{"formula": "HfNi₂Al₅", "sg": "#139", "xc": "optB88-vdW", "DOS within ~0.2 eV of E_F [states/eV per atom]": 0.309}
{"formula": "Rb₂Sc₂P₂S", "sg": "#139", "xc": "HSE06", "remark": "doubtful: it includes the strain energy of another functional's geometry", "E_f [eV/atom]": -1.1}
{"formula": "Ba₄NiBiO₈", "sg": "#65", "xc": "r2SCAN", "E_f [eV/atom]": -2.2}
{"formula": "CrNi₂", "sg": "#69", "xc": "rSCAN", "remark": "doubtful", "atomic volume [Å³/atom]": 11}
{"formula": "Ta₂Ru₄CoNi", "sg": "#123", "xc": "HSEsol", "DOS within ~0.2 eV of E_F [states/eV per atom]": 0.611}
{"formula": "FeVO4", "sg": "Cmmm", "xc": "rSCAN", "remark": "doubtful: the run may have ended in a false, metastable or unconverged electronic or spin state", "DOS within ~0.2 eV of E_F [states/eV per atom]": 0.422, "spin polarization near the Fermi level [%]": -19.98, "maximum local spin moment [Bohr magnetons]": 1.653, "lab value": "FeVO4 (P-1): ordered moment 4.51 μB (for Fe, the largest of three sites, along the ellipse's major axis, at 2 K, by neutron diffraction)"}
{"formula": "Sb2MoO6", "sg": "Aea2", "xc": "PET-OMat-S (machine-learned potential)", "bulk modulus B [GPa]": 26}
{"formula": "B₇N₅P₂", "sg": "#119", "xc": "r2SCAN", "electron band mass [m0]": 0.89}
{"formula": "LiSr₂AgO₄", "sg": "#123", "xc": "vdW-DF-C09", "bulk modulus B [GPa]": 96}
{"formula": "CaSb₂RuO₆", "sg": "#146", "case": "-4.5% strain along [0001], no Poisson relaxation", "xc": "PBEsol", "theoretical band gap [eV]": 0.0}
{"formula": "Li₂HgGeS₂Se₂", "sg": "#42", "xc": "LDA", "electron band mass [m0]": 0.16}
{"formula": "Al₄ZrTi₂O₁₂", "sg": "#148", "case": "uniaxially strained by +3% along [112̄0]", "xc": "r2SCAN", "c [Å]": 26.79, "density [g/cm^3]": 4.301, "mean nearest-neighbour distance [Å]": 1.877, "shortest Zr–neighbor distance in the first coordination shell [Å]": 2.113, "longest Zr bond length in the first coordination shell [Å]": 2.129, "avg. transverse strain ε_T [%]": -0.847}